DFT results

* HfMoO5 (space group Pm), -1.5% biaxial strain in the (001) plane: PW91 orientationally averaged effective hole mass (harmonic average) 1.893 m₀
* rubidium titanium selenide Rb4TiSe4 (space group P-43m): PBE (remark: doubtful) orientationally averaged effective hole mass (harmonic average) 5.272 m₀
* Sc2InGaS6 (space group Cm), -2% biaxial strain in the (001) plane: PBEsol orientationally averaged effective hole mass (harmonic average) 0.596 m₀, ΔE vs. the undeformed cell 5.146 meV/atom, mean in-plane stress σ_∥ (positive = tensile) -1.926 GPa
* GaN (space group P63/mmc): MS2 (remark: doubtful) orientationally averaged effective hole mass (harmonic average) 1.664 m₀; vs measured: GaN (wurtzite, P63mc): hole mass 0.8 m_e (approximate)
* orthorhombic Sb2O3 (space group Pccn), ε_biax = +1% in the (010) plane: PBEsol orientationally averaged effective hole mass (harmonic average) 0.852 m₀, ΔE vs. the undeformed cell 0.689 meV/atom, mean in-plane stress σ_∥ (positive = tensile) 0.745 GPa
* indium tantalum chloride InTaCl8 (space group P2): PBE (remark: doubtful) orientationally averaged effective hole mass (harmonic average) 3.604 m₀
* BaCaCu4O4 (space group I-4m2): revPBE orientationally averaged effective hole mass (harmonic average) 3.524 m₀
* InAlN2 (space group P3m1): PBE orientationally averaged effective hole mass (harmonic average) 0.393 m₀
* bismuth scandium aluminum oxide Bi2ScAlO6 (space group R3): PBEsol (remark: doubtful) orientationally averaged effective hole mass (harmonic average) 1.706 m₀
* ordered Cs1.5Rb0.5PtCl6 (space group P-4m2), [001], [100] shear strain component = +6.75%: PBEsol (remark: doubtful) orientationally averaged effective hole mass (harmonic average) 3.554 m₀
* ordered Mg0.5Zn0.5GeO2 (space group P3m1): PBEsol orientationally averaged effective hole mass (harmonic average) 2.589 m₀
* ordered Sn0.125Si0.875C (space group P3m1), [11-20], [0001] shear strain component = +2.25%: PBE orientationally averaged effective hole mass (harmonic average) 0.693 m₀, ΔE vs. the undeformed cell 2.343 meV/atom, stress in shear 2.983 GPa
* lithium niobium oxide LiNbO3 (space group C2/m), uniaxial strain ε = -1.6% along [010]: LDA (remark: doubtful) orientationally averaged effective hole mass (harmonic average) 1.384 m₀
* CdPbSSe (space group Pmm2): LDA (remark: doubtful) orientationally averaged effective hole mass (harmonic average) 0.722 m₀
* strontium aluminum titanium oxide SrAl2TiO6 (space group P4/mmm), fixed SrAl2ZrO6 cell: PBEsol (remark: doubtful) orientationally averaged effective hole mass (harmonic average) 0.640 m₀
* cubic SrTiO3 (space group Pm-3m), +1.5% biaxial strain in the (001) plane, other dimensions held: LDA (remark: doubtful) orientationally averaged effective hole mass (harmonic average) 1.128 m₀
* ordered In0.5Al0.5Sb (space group P-4m2): PBEsol orientationally averaged effective hole mass (harmonic average) 0.080 m₀
* In2GaSb3N6 (space group Cm): PBE (remark: doubtful) orientationally averaged effective hole mass (harmonic average) 1.013 m₀
* cesium sodium indium chloride Cs2NaInCl6 (space group Fm-3m), ε_biax = +1.6% in the (001) plane: PBEsol (remark: doubtful) orientationally averaged effective hole mass (harmonic average) 1.639 m₀
* KI (space group Pm-3m), +2.4% biaxial strain in the (110) plane: PBEsol orientationally averaged effective hole mass (harmonic average) 0.794 m₀, ΔE vs. the undeformed cell 3.027 meV/atom, mean in-plane stress σ_∥ (positive = tensile) 0.513 GPa
* magnesium lead selenide MgPbSe2 (space group R3m): PBEsol (remark: doubtful) orientationally averaged effective hole mass (harmonic average) 0.576 m₀
* Ge5SiP6, freestanding sheet, +2.4% equibiaxial in-plane strain: PBEsol orientationally averaged effective hole mass (harmonic average) 1.616 m₀, ΔE vs. the undeformed cell 10.68 meV/atom, average in-plane stress (tensile positive) 2.188 N/m
* MgSbF5 (space group P21/c), ε_biax = +0.8% in the (010) plane: LDA orientationally averaged effective hole mass (harmonic average) 4.056 m₀, ΔE vs. the undeformed cell 0.364 meV/atom, mean in-plane stress σ_∥ (positive = tensile) 0.581 GPa
* Cd2B2O5 (space group P-1), +1.5% biaxial strain in the (010) plane, other dimensions held: PBE+D3 (remark: doubtful) orientationally averaged effective hole mass (harmonic average) 3.876 m₀
* 2H-ZnS, uniaxial strain ε = -1.2% along [11-20]: PBE orientationally averaged effective hole mass (harmonic average) 0.448 m₀; vs measured: unstrained ZnS (P63mc): hole mass 1.4 m_e (along c, top)
* 33R-SiC, uniaxial strain ε = -0.8% along [0001]: PBEsol orientationally averaged effective hole mass (harmonic average) 0.634 m₀, ΔE vs. the undeformed cell 1.111 meV/atom, uniaxial stress σ (positive in tension) -4.326 GPa; vs measured: unstrained SiC (α, P63mc): hole mass 1 m_e (weighted average)
* AlB7N8 (space group Pmm2), under 3 GPa: PBE+D3(BJ) (remark: doubtful) orientationally averaged effective hole mass (harmonic average) 1.248 m₀
* indium gallium aluminum nitride InGaAlN3 (space group P3m1): PBEsol orientationally averaged effective hole mass (harmonic average) 0.562 m₀, G_VRH 83.24 GPa, Hill-averaged Young's modulus 214.4 GPa, C11 283.4 GPa, C12 112.0 GPa
* ordered K0.5Li0.5NbO3 (space group R3m), ε_biax = +1.6% in the (0001) plane: PBE (remark: doubtful) orientationally averaged effective hole mass (harmonic average) 2.423 m₀
* lutetium indium nitride LuInN2 (space group P3m1): LDA (remark: doubtful) orientationally averaged effective hole mass (harmonic average) 2.181 m₀
* ordered SnGe1.5Si0.5N4 (space group Pm): GLLB-SC (remark: doubtful) orientationally averaged effective hole mass (harmonic average) 1.893 m₀
* ordered In0.125Ga0.625Al0.25N (space group I-4m2), ε_biax = +1% in the (001) plane: PBEsol orientationally averaged effective hole mass (harmonic average) 0.412 m₀, ΔE vs. the undeformed cell 1.644 meV/atom, mean in-plane stress σ_∥ (positive = tensile) 2.323 GPa